Calculations on Sr2CuInO3S (space group P4/nmm) with DFT (PBEsol) yield a min. optical phonon freq. at Γ (imag. as negative) of -61.31 cm-1.
With DFT (PBEsol), we obtain for Pd5CaSi (space group P4/mmm) an enthalpy of formation of -0.6 eV per atom.
Calculations on Cu2MgCa3 (space group P4/mmm) ((100) plane strained biaxially by +0.5%) with hybrid DFT (HSE06) yield an average DOS within approximately ±0.2 eV of the Fermi level of 0.675 states/eV per atom.
With DFT (PBEsol), we obtain for In5AuBa (space group P4/mmm) a ρ_calc of 8.137 g/cm3, an average nearest-neighbor distance of 3.028 Å, a unit-cell parameter a of 4.893 Å, a c-axis length of 7.744 Å and an average nearest-neighbor distance at the 8-coordinate Au site of 2.885 Å.
Calculations on ordered CdSe0.75Te0.25 (space group P3m1) with revPBE0 yield a calculated lowest direct bandgap of 1.697 eV.
With vdW-DF2, we obtain for SnLuSbO6 (space group P312) a mean atomic volume of 14 Å^3/atom.
Calculations on Ti3La (space group P-6m2) with hybrid DFT (HSE06) (remark: without LO-TO splitting) yield a highest phonon wavenumber at q = 0 (without LO–TO splitting) of 256 cm-1.
Calculations on Al2MgBa2O6 (space group R-3m) with DFT (PBEsol) yield a calculated bandgap of 2.6 eV.
Calculations on CuInW2O8 (space group C2/c) with hybrid DFT (HSE06) yield a calculated bandgap of 2.1 eV.
With DFT (r2SCAN), we obtain for FeInF6 (space group P-1) (under uniaxial strain of -0.5% in the [11-20] direction) a Γ-point frequency of the computational cell's topmost phonon branch of 610.9 cm-1 and a maximum site-projected spin moment of 4.190 Bohr magnetons.
Calculations on NbMgI4 (space group R-3m) with HSE06+D3(BJ) yield an enthalpy of formation of -1.0 eV per atom.
With DFT (PBEsol), we obtain for Sn3CdPb2S6 (space group C2/m) a bulk modulus B_0 of 53 GPa.
Calculations on BeMgGe2P4 (space group I-4) with SCAN0 yield a calculated lowest direct bandgap of 2.794 eV.
With MACE-MPA-0 (machine-learned potential), we obtain for Cu2ZnSnSeSTe2 (space group Cm) a modulus of rigidity (Hill average) of 18.19 GPa, a polycrystalline Young's modulus (Hill) of 48.52 GPa, a Poisson's ratio (Voigt–Reuss–Hill average) of 0.334, a longitudinal acoustic velocity (polycrystalline average) of 3.655 km/s, a transverse wave speed c_T in a polycrystalline solid of 1.826 km/s and a θ_D from the mean sound velocity of 206.5 K.
Calculations on AuLiC2 (space group P-6m2) with MS2 yield a mean atomic volume of 16 Å^3/atom.
With AK13, we obtain for Sn2Sr3O7 (space group Cmmm) a relative permittivity ε_r (electronic contribution, averaged over directions) of 3.559 and a long-wavelength index of refraction (isotropic average) of 1.887.
With DFT (PBEsol), we obtain for W4Nb3Mo (space group Cm) (+1.5% biaxial strain in the (001) plane, other dimensions held) (remark: without LO-TO splitting) a highest phonon wavenumber at q = 0 (without LO–TO splitting) of 265 cm-1.
Calculations on ordered Ba1.5Sr0.5Ag2Se3 (space group Cm) with SevenNet-0 (machine-learned potential) yield a modulus of rigidity (Hill average) of 15.01 GPa, a polycrystalline Young's modulus (Hill) of 39.74 GPa, a Γ-point frequency of the computational cell's topmost phonon branch of 145.8 cm-1, a ΔH_mix relative to Ba2Ag2Se3 (C2/m) and Sr2Ag2Se3 (C2/m) of -5.671 meV/atom, a Poisson's ratio (Voigt–Reuss–Hill average) of 0.324 and a longitudinal acoustic velocity (polycrystalline average) of 3.141 km/s.
With HSE12s, we obtain for B20 RuGe (space group P213) (+1% uniaxial strain along [111]) a calculated lowest direct bandgap of 0.716 eV, a strain-induced change in total energy of 1.485 meV/atom and a uniaxial stress (tension positive) of 3.530 GPa. Measurements on unstrained RuGe (B20 cubic, P213) find a band gap of 0.15 eV (ceramic, electrical resistivity).
With PET-MAD-S 1.6 (machine-learned potential), we obtain for ordered LaYP0.5Sb0.5Bi (space group P2/m) ((100) plane strained biaxially by +2.4%) a min. optical phonon freq. at Γ (imag. as negative) of 47.45 cm-1.
With BEEF-vdW, we obtain for AlTiC2 (space group P4/mmm) (in the unit cell of HfAlC2) an average DOS within approximately ±0.2 eV of the Fermi level of 0.576 states/eV per atom and an average electron speed at the Fermi level of 4.154 10⁵ m/s.
With MS1, we obtain for Cu2LaAsP (space group I4mm) an enthalpy of formation of -0.7 eV per atom.
With N12, we obtain for Ti2VC2Si (space group P63mc) an enthalpy of formation of -0.8 eV per atom.
Calculations on ZrTeS4 (space group P2/m) with r²SCAN+D3(BJ) (remark: without LO-TO splitting) yield a highest phonon wavenumber at q = 0 (without LO–TO splitting) of 319 cm-1.